{"compound": "Pd3AuSn", "space_group": "C2/c", "system": "(001) surface, 9.2 Å film", "method": "r²SCAN+SOC", "near-Fermi-level density of states (DOS, window half-width ≈ 0.2 eV) [states/eV per atom]": 0.459}
{"compound": "La2ScAlO6", "space_group": "P21/c", "system": "Lu substituting for Sc, 1 in 4", "method": "PET-OMat-S (machine-learned potential)", "substitution energy [eV]": 0.1}
{"compound": "6R-TaS2", "space_group": "R3m", "method": "LDA+SOC", "near-Fermi-level density of states (DOS, window half-width ≈ 0.4 eV) [states/eV per atom]": 0.518}
{"compound": "K2ScRuO6", "space_group": "Fm-3m, no. 225", "system": "Rb on the K site, 1 in 8", "method": "mBEEF", "near-Fermi-level density of states (DOS, window half-width ≈ 0.4 eV) [states/eV per atom]": 0.420}
{"compound": "FeSbTe", "space_group": "P21/c", "system": "(001) surface, 17.6 Å film", "method": "DFT (PBEsol)", "average nearest-neighbour interatomic distance [Å]": 2.472, "height difference between the highest and lowest nuclei in the film [Å]": 15.73, "shortest interatomic distance d_min [Å]": 2.389}
{"compound": "RhCo3Ni2", "space_group": "P3m1, no. 156", "system": "(11-20) face, 6.3 Å film", "method": "hybrid DFT (HSE06)", "near-Fermi-level density of states (DOS, window half-width ≈ 0.2 eV) [states/eV per atom]": 0.214, "spin polarization near the Fermi level [%]": -0.55, "highest spin magnetic moment among all atomic sites [μB]": 2.195}
{"compound": "Pd3Au3Cu2", "space_group": "Immm, no. 71", "system": "(100) face, 9.8 Å film", "method": "DFT (r2SCAN)", "near-Fermi-level density of states (DOS, window half-width ≈ 0.2 eV) [states/eV per atom]": 0.420}
{"compound": "delafossite ScCuO2", "space_group": "R-3m", "system": "Al substituting for Sc, 1 in 7", "method": "hybrid DFT (HSE06)", "computed largest spacing between adjacent energy levels near the Fermi level [eV]": 3.620, "computed energy separation between the highest filled and lowest empty states [eV]": 3.620, "lab value": "undoped ScCuO2 (3-layer polytype, R-3m): optical gap = 3.88 eV (powder, UV-vis absorption spectra)"}
{"compound": "WCr", "space_group": "P4/nmm, no. 129", "method": "BLYP", "remark": "doubtful: it includes the strain energy of another functional's geometry", "formation energy [eV per atom]": 0.1}
{"compound": "Ba3Y4O9", "space_group": "R3", "method": "hybrid DFT (HSE06)", "unit-cell parameter a [Å]": 6.081, "c-axis lattice parameter [Å]": 25.41, "lab value": "a = 6.11, c = 25.187 Å (293 K, X-ray and neutron powder diffraction)"}
{"compound": "Ti3Nb2CN4", "space_group": "I4mm, no. 107", "system": "neutral C vacancy, 50-atom cell", "method": "HISS", "near-Fermi-level density of states (DOS, window half-width ≈ 0.4 eV) [states/eV per atom]": 0.313}
{"compound": "MnPt2Zn8", "space_group": "Immm", "system": "(010) surface, 3.5 Å film", "method": "hybrid DFT (HSE06)", "remark": "not the ground state; doubtful", "spin polarization near the Fermi level [%]": -23.58}
{"compound": "IrWO5", "space_group": "Amm2", "system": "Cl substituting for O (next to 2 Ir and 1 W), 1 in 20", "method": "DFT (PBEsol)", "near-Fermi-level density of states (DOS, window half-width ≈ 0.4 eV) [states/eV per atom]": 0.345}
{"compound": "Ag4AuSnBiSb", "space_group": "I212121, no. 24", "method": "PET-MAD-S 1.6 (machine-learned potential)", "highest zone-center phonon frequency of the computed cell [cm-1]": 124.5}
{"compound": "Sn2PtS2Se4", "space_group": "P3m1, no. 156", "system": "As on the S site (next to 3 Pt), 1 in 8", "method": "hybrid DFT (HSE06)", "computed energy separation between the highest filled and lowest empty states [eV]": 0.000}
{"compound": "Zr2NiGeSi", "space_group": "C2/m, no. 12", "method": "DFT (PBEsol)", "volume per atom [Å^3/atom]": 16}